| Crystal | Space group | Case | observed | Functional | Remark | Formation enthalpy [eV per atom] |
|---|---|---|---|---|---|---|
| TiIr2NiSi4 | Pm | - | - | SevenNet-l3i5 (machine-learned potential) | doubtful: it relaxed to a cell whose proportions differ from the given one's by over 8% | -0.5 |
| GeIn3SbS7 | P3m1 | - | - | PET-OMat-S (machine-learned potential) | doubtful: it includes the strain energy of another functional's geometry | -0.4 |
| Hf3Co4Ni2Si6 | Fmmm | - | - | DFT (PBEsol) | - | -0.8 |
| Al3B5N8 | P3m1 | - | - | DFT-LDA | doubtful: it includes the strain energy of another functional's geometry | -0.8 |
| CdSiSe2 | P-6m2 | - | - | MACE-MPA-0 (machine-learned potential) | doubtful: it includes the strain energy of another functional's geometry | -0.1 |
| MgTi2O5 | Cmc21 | - | MgTi2O5 (Cmcm): formation enthalpy -2509 kJ/mol (298 K, NIST-JANAF thermochemical tables) | WC | doubtful: it includes the strain energy of another functional's geometry | -3.1 |
| Bi2Sb2P3I3 | Cm | - | - | PET-OMAD-S (machine-learned potential) | - | 0.1 |
| Ta6AlGeC4 | P-6m2 | - | - | LAK | doubtful: it includes the strain energy of another functional's geometry | -0.6 |
| Zn2NiH4 | Cmmm | - | - | r2SCAN meta-GGA | - | 0.2 |
| Y3Ga2N5 | R-3m | - | - | MACE-MPA-0 (machine-learned potential) | - | -0.9 |
| GaAlNAs | Cm | Cm configuration, 58% heteroatomic pairs | - | PET-OMat-S (machine-learned potential) | - | -0.5 |
| PbV2O4 | Cmmm | - | - | PBE+U | - | -2.0 |